Formula	Symmetry	Method	Result	expt.
Rb2InBiBr6	R3	PET-MAD-S 1.6 (machine-learned potential)	elastic constant C44 8.48 GPa; ω_max(Γ) of the simulation cell 153.6 cm^-1; Poisson's ratio (Voigt–Reuss–Hill average) 0.322; polycrystalline P-wave velocity 2.303 km s⁻¹; polycrystalline shear wave velocity 1.180 km s⁻¹; elastic Debye temperature θ_D 115.3 K	-
KAlGe	P-6m2	MACE-MPA-0 (machine-learned potential)	elastic constant C44 13.83 GPa; Poisson's ratio (Voigt–Reuss–Hill average) 0.241; polycrystalline P-wave velocity 4.722 km s⁻¹; polycrystalline shear wave velocity 2.758 km s⁻¹; elastic Debye temperature θ_D 296.6 K	-
YCo2Ag	P4/mmm	MACE-MPA-0 (machine-learned potential)	elastic constant C44 67.64 GPa; Poisson's ratio (Voigt–Reuss–Hill average) 0.330; polycrystalline P-wave velocity 4.468 km s⁻¹; polycrystalline shear wave velocity 2.253 km s⁻¹; elastic Debye temperature θ_D 297.0 K	-
LuSnSbO6	P312	SevenNet-0 (machine-learned potential)	elastic constant C44 75.03 GPa; Poisson's ratio (Voigt–Reuss–Hill average) 0.293; polycrystalline P-wave velocity 5.551 km s⁻¹; polycrystalline shear wave velocity 3.004 km s⁻¹; elastic Debye temperature θ_D 424.5 K	-
CoSc3N	Pm-3m	PBEsol	elastic constant C44 59.40 GPa; largest on-site spin moment 0.408 Bohr magnetons; Poisson's ratio (Voigt–Reuss–Hill average) 0.335; polycrystalline P-wave velocity 6.282 km s⁻¹; polycrystalline shear wave velocity 3.127 km s⁻¹; elastic Debye temperature θ_D 417.0 K	-
w-BN	-	PBEsol	elastic constant C44 332.8 GPa; ω_max(Γ) of the simulation cell 1144 cm^-1; Poisson's ratio (Voigt–Reuss–Hill average) 0.123; polycrystalline P-wave velocity 16.09 km s⁻¹; polycrystalline shear wave velocity 10.55 km s⁻¹; elastic Debye temperature θ_D 1905 K	longitudinal speed of sound 16000 m/s (wurtzite, orientational average, inelastic X-ray scattering), transverse speed of sound 11450 m/s (wurtzite, orientational average, inelastic X-ray scattering), Debye temperature 1460 K (w-BN (wurtzite)); BN (F-43m): Poisson's ratio 0.12 (single crystal, dense-aggregate value from single-crystal elastic constants)
BaAgC2	P4/mmm	SevenNet-l3i5 (machine-learned potential)	elastic constant C44 37.86 GPa; Poisson's ratio (Voigt–Reuss–Hill average) 0.337; polycrystalline P-wave velocity 4.174 km s⁻¹; polycrystalline shear wave velocity 2.068 km s⁻¹; elastic Debye temperature θ_D 258.5 K	-
SnGeSSe	R3m	PET-OMAD-S (machine-learned potential)	elastic constant C44 37.88 GPa; Poisson's ratio (Voigt–Reuss–Hill average) 0.264; polycrystalline P-wave velocity 3.810 km s⁻¹; polycrystalline shear wave velocity 2.158 km s⁻¹; elastic Debye temperature θ_D 251.9 K	-
TiHg2Cu3	P-3m1	PET-OMat-S (machine-learned potential)	elastic constant C44 18.68 GPa; Poisson's ratio (Voigt–Reuss–Hill average) 0.414; polycrystalline P-wave velocity 3.309 km s⁻¹; polycrystalline shear wave velocity 1.267 km s⁻¹; elastic Debye temperature θ_D 170.1 K	-
Ge2Sn4Se5Te	P3m1	MACE-MPA-0 (machine-learned potential)	elastic constant C44 13.32 GPa; Poisson's ratio (Voigt–Reuss–Hill average) 0.285; polycrystalline P-wave velocity 2.504 km s⁻¹; polycrystalline shear wave velocity 1.374 km s⁻¹; elastic Debye temperature θ_D 151.3 K	-
KBrF2	P63/mmc	PBEsol	elastic constant C44 -1.40 GPa	-
Cs2K2BeSb2	R-3m	PET-MAD-S 1.6 (machine-learned potential)	elastic constant C44 2.24 GPa; Poisson's ratio (Voigt–Reuss–Hill average) 0.369; polycrystalline P-wave velocity 2.280 km s⁻¹; polycrystalline shear wave velocity 1.038 km s⁻¹; elastic Debye temperature θ_D 97.31 K	-